HSE06 run on layered antiperovskite Na4OI2 finished: lattice parameter a = 4.655 Å, c = 16.05 Å, ρ = 3.456 g cm⁻³, ⟨d_NN⟩ = 2.575 Å, minimum distance between any two atoms = 2.259 Å [experimental value: a = 4.655, c = 15.94 Å (diffraction)]
optB88-vdW run on (100)-oriented tetragonal AuSn5Sb4 surface (I4/mmm), 6.4 Å thick finished: work function Φ = 4.56 eV
r2SCAN run on monoclinic lithium orthotantalate (C2/m) finished: volume = 9.3 A^3/atom [experimental value: Li3TaO4 (C2/c): volume = 9.43 Å³/atom (293 K, diffraction)]
LDA run on monoclinic Cr3Mn3O8 (C2/m), W dopant on a Cr site (site 1 of 2), 1 out of 6 (remark: not the ground state) finished: total spin magnetic moment of the cell = 40.04 μ_B, highest spin moment of any atom = 4.207 μ_B
r²SCAN+rVV10 run on trigonal HfTaCN (P3m1), B dopant on a C site, 1 out of 9 finished: electronic density of states near the Fermi level (within about 0.4 eV) = 0.173 states/eV per atom
B1WC run on YGaAl6N8 (P-42m) finished: theoretical largest gap near E_F = 3.878 eV, theoretical occupied-unoccupied gap = 3.878 eV
r²SCAN+SOC run on rhombohedral Sc8ZrN6 (R-3) finished: electronic density of states near the Fermi level (within about 0.4 eV) = 0.356 states/eV per atom
r²SCAN+rVV10 run on orthorhombic Rb2LiAsO4 (Cmc21), N dopant on an O site (site 3 of 3), 1 out of 24 (remark: doubtful: the cell isn't fully relaxed) finished: ΔE_sub = 4.96 eV
r²SCAN+SOC run on rhombohedral MgY3O (R-3m), Ca dopant on a Mg site, 1 out of 7 finished: electronic density of states near the Fermi level (within about 0.4 eV) = 0.732 states/eV per atom
PBEsol run on Pt2AuSn4, film with its surfaces parallel to the (0001) planes, film thickness ~9 Å, plane indexed on the ordered lattice, Al replacing the outermost Sn atoms finished: theoretical band gap = 0.00 eV
HSE06 run on Sc4CoZnGa2 (R-3m) finished: electronic density of states near the Fermi level (within about 0.4 eV) = 0.357 states/eV per atom, spin polarization P close to the Fermi level = 0.02 %, highest spin moment of any atom = 1.879 μ_B
r²SCAN+SOC run on V2GaC (P63/mmc), Cl substituting for C, 1 in 8 finished: electronic density of states near the Fermi level (within about 0.4 eV) = 0.596 states/eV per atom